First-principles data

According to PBEsol, Hf4TiC5 [R-3m] has a calculated band gap of 0.00 eV.
According to r²SCAN+D3(BJ), ZrSnS$_{3}$Se [P3m1, no. 156] (+0.75% biaxial strain in the (0001) plane) has a calculated band gap of 0.90 eV.
At the PBE level, SrPbTi$_{2}$O$_{6}$ [P4/mmm, no. 123] (P4/mmm order with 67% unlike pairs) shows a calculated band gap of 1.58 eV. Experiment gives Pb0.5Sr0.5TiO3 (alloy) an optical gap of 3.55 eV (film).
At the PBE0@PBE level, a sheet of BiSbSeTe$_{2}$ shows a calculated band gap of 1.69 eV.
At the r²SCAN level, TiPtS$_{4}$ [P2/m, no. 10] shows a calculated band gap of 0.45 eV.
According to r²SCAN+SOC, Hf$_{3}$TaC$_{4}$ [P4/mmm, no. 123] has a calculated band gap of 0.00 eV.
At the r²SCAN+D3(BJ) level, In$_{4}$Sb$_{3}$P [P-43m, no. 215] shows a calculated band gap of 0.00 eV.
According to GW (G0W0 from PBEsol), Ga$_{4}$TeSe$_{3}$ [P3m1, no. 156] (+2.4% uniaxial strain along [11-20]) (remark: doubtful: the step to a band edge, which was taken from another method's bands, may not hold here) has a calculated band gap of 0.90 eV.
According to PBE, PdNi$_{4}$ [R-3m, no. 166] (no spin) has a calculated band gap of 0.00 eV.
At the r²SCAN+rVV10 level, Ta$_{2}$NbC$_{3}$ [P-6m2, no. 187] (-1% uniaxial strain along [0001]) shows a calculated band gap of 0.00 eV.
According to PBEsol, cubic BaSnO$_{3}$ [Pm-3m, no. 221] (-2% biaxial strain in the (111) plane) (remark: doubtful) has a calculated band gap of 1.13 eV. Measurements on unstrained BaSnO3 (perovskite, Pm-3m) find a band gap of 3.1 eV.
At the PBE level, NaCl-type LaSb (-1% biaxial strain in the (001) plane) shows a calculated band gap of 0.00 eV. As measured, unstrained LaSb (NaCl type, Fm-3m) has a band gap of 0 eV (a metal, no gap).
According to r²SCAN+rVV10, MnFe$_{2}$Co$_{4}$Ni$_{5}$ [Pmmm, no. 47] has a calculated band gap of 0.00 eV.
According to GLLB-SC, MgCdZn2S4 [P3m1] (-3% uniaxial strain along [0001]) has a calculated band gap of 3.23 eV.
According to LDA, BC$_{2}$As [Pmm2, no. 25] (+1% biaxial strain in the (100) plane) has a calculated band gap of 0.00 eV.
According to PBE, NaInGeS$_{4}$ [P6$_{3}$, no. 173] (at 8 GPa) has a calculated band gap of 1.34 eV.
At the PBEsol level, zinc-blende ZnSe [F-43m, no. 216] (+2.4% uniaxial strain along [110]) shows a calculated band gap of 1.13 eV. Experiment gives unstrained ZnSe (F-43m) a band gap of 2.7 eV (bulk).
At the PW91 level, TaNbN2 [Pmma] shows a calculated band gap of 0.00 eV.
At the HSE06@PBE level, In2O3 [Pnma] shows a calculated band gap of 1.51 eV. As measured, In2O3 (cubic bixbyite, Ia-3) has a band gap of 2.9 eV.
According to HSEsol, Al2PSb [P3m1] has a calculated band gap of 0.91 eV.
At the PBE level, SrBaHf2O6 [P4/mmm, No. 123] shows a calculated band gap of 3.63 eV.
According to PBE, Cs2HfI6 [Fm-3m] has a calculated band gap of 2.22 eV.
At the WC level, spinel CdIn2O4 [Fd-3m] (+0.5% uniaxial strain along [110]) shows a calculated band gap of 0.86 eV.
At the PBE level, KYHf2O6 [P4/mmm] (on the lattice of KLaHf2O6) shows a calculated band gap of 3.02 eV.